r2SCAN gives Sr₂LaVO₆ (I4/m) a total magnetic moment per atom of 0.00 μB/atom.

PBE predicts that beta-Cu2P2O7 (C2/m) (at 12 GPa) has a total magnetic moment per atom of 0.00 μB/atom.

optB86b-vdW gives VAlO3 (R-3) (-4.5% biaxial strain in the (0001) plane, other dimensions held) a total magnetic moment per atom of 0.20 μB/atom.

PBE predicts that TaNb₅Co₁₀C₄ (P4/m) has a total magnetic moment per atom of 0.36 μB/atom.

AM05 gives cobalt disulfide (CoS₂) (Pa-3) a total magnetic moment per atom of 0.00 μB/atom. Experiment gives it a saturation moment per atom of 0.3 μB (pyrite).

PBEsol+U predicts that fluorite PrO₂ (at a pressure of 12 GPa) has a total magnetic moment per atom of 0.33 μB/atom.

PBE gives Sc4Rh3Pd6Ni3 (P-6m2) a total magnetic moment per atom of 0.00 μB/atom.

revPBE predicts that Mg₃FeSi₂O₈ (Pmc2₁) has a total magnetic moment per atom of 0.29 μB/atom.

PBE predicts that HfWTi₂O₈ (Pmmm) has a total magnetic moment per atom of 0.09 μB/atom.

PBEsol gives BaZrNi₁₀ (P6/mmm) (ε_biax = +2% in the (0001) plane) a total magnetic moment per atom of 0.27 μB/atom.

LDA gives MnFePtCo₅ (Pmmm) a total magnetic moment per atom of 1.20 μB/atom.

PBEsol gives CsKMnF₄ (I4mm) (in the RbKMnF₄ lattice) a total magnetic moment per atom of 0.71 μB/atom.

revPBE gives Fe₂Co₃Ni₃ (P-4m2) a total magnetic moment per atom of 1.49 μB/atom.

PBE+U gives Rb2KCo2O4 (Fdd2) a total magnetic moment per atom of 0.11 μB/atom.

PBE predicts that VWO₅ (I4mm) has a total magnetic moment per atom of 0.04 μB/atom.

r2SCAN gives spinel MgNi₂O₄ (moments aligned ferromagnetically) a total magnetic moment per atom of 0.29 μB/atom.

RPBE gives Fe₃Pb (Fm-3m) a total magnetic moment per atom of 1.73 μB/atom.

optB86b-vdW predicts that NiFe (C2/m) has a total magnetic moment per atom of 1.56 μB/atom. When NiFe (alloy, Fm-3m) is measured, the saturation moment per atom is 1.64 μB (magnetic induction).

r2SCAN gives manganese gallium nitride (Mn₃GaN) (Pm-3m) (+1.6% equibiaxial strain in (001), other strain components zero) a total magnetic moment per atom of 1.74 μB/atom.

LDA predicts that ScBiFe2O6 (R3) (spins alternating (0001) planes) has a total magnetic moment per atom of 0.00 μB/atom.

PBE predicts that La₂MoFePb₂ (P-4m2) has a total magnetic moment per atom of 0.32 μB/atom.

vdW-DF-cx gives barium iron tantalate (Ba₂FeTaO₆) (P4/mmm) (ε_biax = -2% in the (001) plane) (remark: not the ground state) a total magnetic moment per atom of 0.40 μB/atom.

rSCAN predicts that ReMnAl2Sn2 (P-4m2) has a total magnetic moment per atom of 0.48 μB/atom.

AM05 gives iron platinum (FePt) (R-3m) a total magnetic moment per atom of 1.57 μB/atom. When FePt (L1_0, P4/mmm) is measured, the saturation moment per atom is 1.7 μB (approximate value, magnetometry).

r2SCAN gives RbFeRhF₆ (Imma) a total magnetic moment per atom of 0.00 μB/atom.

LDA predicts that TiCoAl₂ (I4/mmm) has a total magnetic moment per atom of 0.32 μB/atom.

RPBE gives ScCo₆InN₂ (P4/mmm) a total magnetic moment per atom of 0.54 μB/atom.

PBE+U gives Sr₂MnFe₂O₆ (C2/m) a total magnetic moment per atom of 1.18 μB/atom.

rev-vdW-DF2 predicts that CrSeTe (P3m1) (+2.25% [0001]/[11-20] shear strain) has a total magnetic moment per atom of 0.78 μB/atom.

PBE predicts that Lu₂Ni₂₁B₆ (Fm-3m) has a total magnetic moment per atom of 0.00 μB/atom.

LDA gives FeTaS₄ (Cmmm) a total magnetic moment per atom of 0.00 μB/atom.

r2SCAN predicts that BaBi₂Cr₂O₇ (C2) has a total magnetic moment per atom of 0.00 μB/atom.